Computed values

bond-order (force field) run on ZnTe [P6422, hexagonal] (remark: doubtful: it relaxed to a cell whose proportions differ from the given one's by over 8%) finished: volume per atom = 25 Å^3/atom; vs experiment: ZnTe (F-43m): volume = 28.22 Å³/atom (diffraction)
PBEsol run on Pt2AgCu5 [I4/mmm, tetragonal] finished: volume per atom = 13 Å^3/atom